DFT results

rhombohedral BaTiO3 (R3m), +1.5% uniaxial strain along [0001] | PET-MAD-S 1.6 (machine-learned potential) | average lattice thermal conductivity at 300 K: 9.130 W/m-K | phonon thermal conductivity perpendicular to the c-axis at 300 K: 9.686 W/m-K | c-axis lattice thermal conductivity at 300 K: 8.018 W/m-K | isotropic average of the lattice thermal conductivity tensor at 300 K in the absence of isotopic disorder: 9.177 W/m-K; vs measured: unstrained BaTiO3 (P4mm): thermal conductivity 6 W/(m K) (300 K), thermal conductivity 5.5 W/(m K) (in the basal plane, 300 K, steady state), thermal conductivity 2.6 W/(m K) (single crystal, along c, 295 K, frequency-domain thermoreflectance)
InAlNSb (R3m), on the lattice of InGaNSb | PBE+D3(BJ) | density of states N(E) averaged over approximately EF ± 0.2 eV: 0.231 states/eV per atom
YS (Fm-3m), cell parameters taken from YSe | PET-OMat-S (machine-learned potential) | longitudinal wave speed cL in a polycrystal: 4.198 km s⁻¹ | speed of sound (shear waves, polycrystal): 2.107 km s⁻¹ | elastic-constant Debye temperature TD: 243.9 K; vs measured: YS (Fm-3m): longitudinal speed of sound 5.79 km/s (from the elastic constants, on a single crystal); unstrained YS (Fm-3m): transverse speed of sound 3.181 km/s (single crystal, isotropic average of ultrasonic single-crystal elastic constants), Debye temperature 370 K (from elastic constants, calculated from measured sound velocities, sound velocity)
GaAl3N4 (P-4m2), +3% strain along [001], no Poisson relaxation | PET-OMAD-S (machine-learned potential) | softest optical mode frequency at q = 0 (negative if unstable): 171.5 cm^-1
cubic BSb | DFT (LDA) | calculated band gap Eg: 0.7 eV
ZrScCo4Si4 (Cmmm) | DFT-PBEsol | volume: 13 Å³ per atom
Zr2CB (P-3m1), on the lattice of Zr2CN | DFT-PBE | density of states N(E) averaged over approximately EF ± 0.2 eV: 0.465 states/eV per atom | avg. Fermi velocity vF: 4.445 10⁵ m/s
anatase TiO2 (I41/amd) | DFT (r2SCAN) | calculated band gap Eg: 2.6 eV; vs measured: band gap 3.2 eV (anatase, bulk value)
PdSiGe (I-4m2) | DFT (r2SCAN) | elastic-constant Debye temperature TD: 133.0 K
B2 RuGa | DFT (r2SCAN) (remark: without LO-TO splitting) | highest phonon wavenumber at q = 0 (without LO–TO splitting): 221 cm^-1
Na2HgS2 (I4/mmm) | DFT-PBEsol | enthalpy of formation: -0.8 eV atom⁻¹
GaBNP (P3m1) | DFT-PBEsol | single-crystal elastic constant C13: 50.47 GPa | single-crystal elastic constant C33: 440.4 GPa | single-crystal elastic constant C44: 84.67 GPa | Poisson's ratio νH in the Hill approximation: 0.212 | Vickers hardness (empirical model): 18.00 GPa | longitudinal wave speed cL in a polycrystal: 8.561 km s⁻¹